LuPd2Sn (Fm-3m): calculated and measured properties

Debye temperature. Calculations give 209.8 K with PET-OMAD-S (machine-learned potential), 215 K with r2SCAN meta-GGA, 214.1 K with optB88-vdW and 212.4 K with DFT (PBEsol). Experiment gives 246 K (cubic L21 Heusler, ceramic, calorimetric, relaxation calorimetry).

Band gap. Calculations give 0.00 eV with DFT-LDA, 0.00 eV with HSE06 hybrid DFT, 0.00 eV with LAK, 0.00 eV with optPBE-vdW, 0.00 eV with vdW-DF-cx, 0.00 eV with DFT (PBEsol), 0.00 eV with revTPSS, 0.00 eV with rev-vdW-DF2, 0.00 eV with OFR2, 0.00 eV with r2SCAN meta-GGA, 0.00 eV with WC, 0.00 eV with optB88-vdW, 0.00 eV with DFT (PBE) and 0.00 eV with AM05. Experiment gives 0 eV (BiF3 type, a metal, no gap).

Electron-phonon coupling. Calculations give 0.767 with DFT (PBEsol), 0.74 with linear response in PBEsol and 0.842 with r2SCAN meta-GGA. Experiment gives 0.58 (polycrystal, by McMillan's formula, inverted McMillan formula from Tc and the Debye temperature).

Volume. Calculations give 18.15 Å³/atom with DFT (PBEsol), 18.98 Å³/atom with rev-vdW-DF2, 18.51 Å³/atom with r2SCAN meta-GGA, 19.65 Å³/atom with LAK, 19.18 Å³/atom with optPBE-vdW, 19.03 Å³/atom with DFT (PBE), 18.14 Å³/atom with PET-OMAD-S (machine-learned potential), 18.19 Å³/atom with OFR2, 18.67 Å³/atom with HSE06 hybrid DFT, 19.23 Å³/atom with optB88-vdW, 18.47 Å³/atom with r²SCAN+SOC, 17.59 Å³/atom with DFT-LDA, 18.82 Å³/atom with MACE-MPA-0 (machine-learned potential) and 18.97 Å³/atom with SevenNet-l3i5 (machine-learned potential). In the lab it is 18.34 Å³/atom (diffraction).